Bi₂Ba₂O₂Te₃ in C2/m, no. 12 | r²SCAN+rVV10 | B0 37 GPa
perovskite sodium magnesium hydride, reaction: emptying_H2 | the RPA on a reaction (on r²SCAN's orbitals) | mean ΔE_RPA for complete H₂ loss 1.08 eV per molecule
Al₂GaFe₃ in P4/mmm, no. 123 | r2SCAN meta-GGA | shear elastic modulus 79 GPa | Young's modulus E 201 GPa
Sn₃GaCo₄ in R3, no. 146 | r2SCAN meta-GGA | mass density 9.26 g/cc | energy above the convex hull of competing phases 194 meV atom⁻¹ | E_coh 3.79 eV per atom | DOS at the Fermi level 0.22 per eV per atom
(110) Fe₅Mn surface in P4/mmm, no. 123 | r2SCAN meta-GGA | surface energy 2.3 J/m2
Al₄Fe₅Si in P4/mmm, no. 123 | revTPSS | mass density 6.16 g/cc | DOS at the Fermi level 0.88 per eV per atom
SnAg₂CaS₄ in I4̄2m, no. 121 | G₀W₀@r²SCAN (with r²SCAN's spin-orbit coupling added) | lowest direct bandgap relative to the fundamental bandgap (one-shot GW with spin-orbit interaction) 0.00 eV
half-Heusler SnPtMg | r2SCAN meta-GGA | shear elastic modulus 36 GPa | Young's modulus E 98 GPa
Cr₂B₃ in Cmcm, no. 63 | r2SCAN meta-GGA | mass density 5.63 g/cc | energy above the convex hull of competing phases 11 meV atom⁻¹ | E_coh 5.48 eV per atom | DOS at the Fermi level 0.45 per eV per atom [observed: density 5.6 g/cm³ (theoretical density)]
Li₂GeVO₅ in P4/nmm, no. 129 | r2SCAN meta-GGA (remark: the magnetic order is undecided) | magnetic moment 0.0 μB/atom
Fe₄CaSrO₇ in Cc, no. 9 | r²SCAN+U | magnetic moment 0.0 μB/atom
(100) HoTl₃S₃ surface in P2₁/m, no. 11 | r²SCAN+rVV10 | surface energy 0.2 J/m2
Ni₄SrO₈ in R3̄m, no. 166 | r²SCAN+DMFT at 600 K | DMFT fractional weight of one magnetic ion species in the states at the poorer gap edge 0.00 %
SrV₂O₁₀P₂ in Fdd2, no. 43 | r²SCAN+U | formation enthalpy -2.7 eV per atom
(211) ordered AlSb₀.₅As₀.₅ surface in I4̄2d, no. 122 | r²SCAN+rVV10 | surface energy 0.9 J/m2
wurtzite GaP in P63mc | HSE06 hybrid DFT | computed minimum direct energy gap 2.17 eV [observed: GaP (P63mc): band gap 2.19 eV (nanostructure, film, 10 K, photoluminescence excitation)]